DFT results

Calculations on a 2D slab of zirconium diselenide (+1.2% uniaxial strain along a shortest lattice vector) with MACE-MPA-0 (machine-learned potential) (remark: without LO-TO splitting) yield a top zone-centre optical mode of 233 1/cm. With PBEsol, we obtain for cubic mercury telluride [F-43m] (remark: without LO-TO splitting) a top zone-centre optical mode of 111 1/cm. When HgTe (zinc blende, F-43m) is measured, the highest zone-centre phonon is 116 cm⁻¹ (film, 1.5 K, resonant Raman scattering). With MEAM (force field), we obtain for rocksalt titanium nitride [Fm-3m] (+3% uniaxial strain along [001], other dimensions held) (remark: without LO-TO splitting) a top zone-centre optical mode of 493 1/cm. Calculations on hexagonal GaAlB2N4 [P-6m2] with PBE+D3(BJ) (remark: without LO-TO splitting) yield a top zone-centre optical mode of 1171 1/cm. With PBEsol, we obtain for a 2D slab of ordered GeS0.5Se0.5 (+4% biaxial strain in its plane) (remark: without LO-TO splitting) a top zone-centre optical mode of 323 1/cm. Calculations on orthorhombic ordered NiGe0.5Si0.5 [Pmm2] with MACE-MPA-0 (machine-learned potential) (remark: doubtful; without LO-TO splitting) yield a top zone-centre optical mode of 343 1/cm. With SevenNet-0 (machine-learned potential), we obtain for hexagonal MnFeSn [P6_3/mmc] (remark: without LO-TO splitting) a top zone-centre optical mode of 224 1/cm. With PET-OMat-S (machine-learned potential), we obtain for rhombohedral zinc metasilicate [R3c] (remark: without LO-TO splitting) a top zone-centre optical mode of 790 1/cm. Calculations on orthorhombic ordered Sn0.5Si0.5O2 [Cmmm] with PBEsol (remark: without LO-TO splitting) yield a top zone-centre optical mode of 826 1/cm. With PET-MAD-S 1.6 (machine-learned potential), we obtain for rhombohedral KScO2 [R-3m] (+3% uniaxial strain along [1-100], other dimensions held) (remark: without LO-TO splitting) a top zone-centre optical mode of 503 1/cm. With MACE-MPA-0 (machine-learned potential), we obtain for cubic ordered Ge0.125Si0.875 [P-43m] (+1% uniaxial strain along [111]) (remark: without LO-TO splitting) a top zone-centre optical mode of 408 1/cm. With SevenNet-l3i5+D3(BJ) (machine-learned potential), we obtain for Sr2TiHfO6 [I4/m] (remark: without LO-TO splitting) a top zone-centre optical mode of 815 1/cm. With PBEsol, we obtain for trigonal ordered CdSe0.5Te0.5 [P3m1] (+1.5% biaxial strain in the (0001) plane) (remark: without LO-TO splitting) a top zone-centre optical mode of 174 1/cm. Calculations on cubic indium arsenide [F-43m] (+2% biaxial strain in the (001) plane) with PBE (remark: without LO-TO splitting) yield a top zone-centre optical mode of 197 1/cm. As measured, unstrained InAs (zinc blende, F-43m) has a highest zone-centre phonon of 218.7 cm⁻¹ (300 K, micro-Raman backscattering). With r2SCAN+D3(BJ), we obtain for a 2D slab of WSeTe (remark: without LO-TO splitting) a top zone-centre optical mode of 284 1/cm. Calculations on pyrite-type ruthenium disulfide (at 3 GPa) with PBEsol (remark: without LO-TO splitting) yield a top zone-centre optical mode of 449 1/cm.